First-principles data

- CsBr2F7 [P2_1/c, monoclinic]: DFT-r2SCAN volume 18.8 Å³/atom
- LaPd2Zn2 [C2/m, monoclinic]: DFT-r2SCAN volume 19.4 Å³/atom
- C13H16O4S [P2_1, monoclinic]: r2SCAN+rVV10 volume 9.1 Å³/atom
- RbTl5Cl6 [C2/m, monoclinic]: r2SCAN+rVV10 volume 32.6 Å³/atom
- Sc2At3 [C2/m, monoclinic]: r2SCAN+rVV10 volume 36.6 Å³/atom
- LaHfCo10 [Pmmm, orthorhombic]: DFT-r2SCAN volume 13.7 Å³/atom
- Y3MgCu8 [R3m, rhombohedral]: DFT-r2SCAN volume 16.1 Å³/atom
- Ti5RhIr4 [P4/mmm, tetragonal]: DFT-r2SCAN volume 14.8 Å³/atom
- Rh4Ga3Ge [P4/mmm, tetragonal]: DFT-r2SCAN volume 13.7 Å³/atom
- SrB2Se4 [Cc]: DFT-r2SCAN volume 23.6 Å³/atom
- Mg3Pd7Si4 [C2/m, monoclinic]: DFT-r2SCAN volume 15.7 Å³/atom
- Sr3In2Ga4 [C2/m, monoclinic]: DFT-r2SCAN volume 28.1 Å³/atom
- CaSnCl6 [C2/m, monoclinic]: r2SCAN+rVV10 volume 26.9 Å³/atom
- CsBBr3 [Pnnm]: r2SCAN+rVV10 volume 30.3 Å³/atom
- (O2)Mn2F9 [C2/c, monoclinic]: r2SCAN+U+rVV10 volume 12.1 Å³/atom [experiment: volume = 12.57 Å³/atom (diffraction)]
- Cs2KNpF6 [R-3m, rhombohedral]: DFT-r2SCAN volume 22.8 Å³/atom
- SrY2IrO6 [P2_1/c, monoclinic]: DFT-r2SCAN volume 13.8 Å³/atom
- Na3PuBr6 [R3, rhombohedral]: r2SCAN+rVV10 volume 30.8 Å³/atom
- BaLaCuO4 [I4mm, tetragonal]: DFT-r2SCAN volume 14.0 Å³/atom
- Zn2BeWN4 [Pmn21]: DFT-r2SCAN volume 11.0 Å³/atom
- MgZr2TaN4 [P2/m, monoclinic]: DFT-r2SCAN volume 11.2 Å³/atom
- Ta2Al4C5 [R-3m, rhombohedral]: DFT-r2SCAN volume 11.2 Å³/atom
- BiMoO4F [P2_1/c, monoclinic]: DFT-r2SCAN volume 15.2 Å³/atom
- Tb3CoGaS7 [P63]: DFT-r2SCAN volume 20.5 Å³/atom [experiment: volume = 20.37 Å³/atom (173 K, diffraction)]
- Hf3Te4S2 [P3m1, trigonal]: r2SCAN+rVV10 volume 27.9 Å³/atom
- PdInTe [F-43m, cubic]: DFT-r2SCAN volume 24.0 Å³/atom
- Ni6SnTeSe [I4mm, tetragonal]: DFT-r2SCAN volume 14.4 Å³/atom
- WPt9Ga2 [P4/mmm]: DFT-r2SCAN volume 15.1 Å³/atom
- Pd9AuTe2 [P4/mmm, tetragonal]: DFT-r2SCAN volume 16.3 Å³/atom
- Hf4NbIn3 [P4/mmm, tetragonal]: DFT-r2SCAN volume 21.3 Å³/atom
- AgAu4In [Cmmm]: DFT-r2SCAN volume 18.2 Å³/atom
- Th2FeB10 [Pbam]: DFT-r2SCAN volume 10.2 Å³/atom [experiment: volume = 10.19 Å³/atom (diffraction)]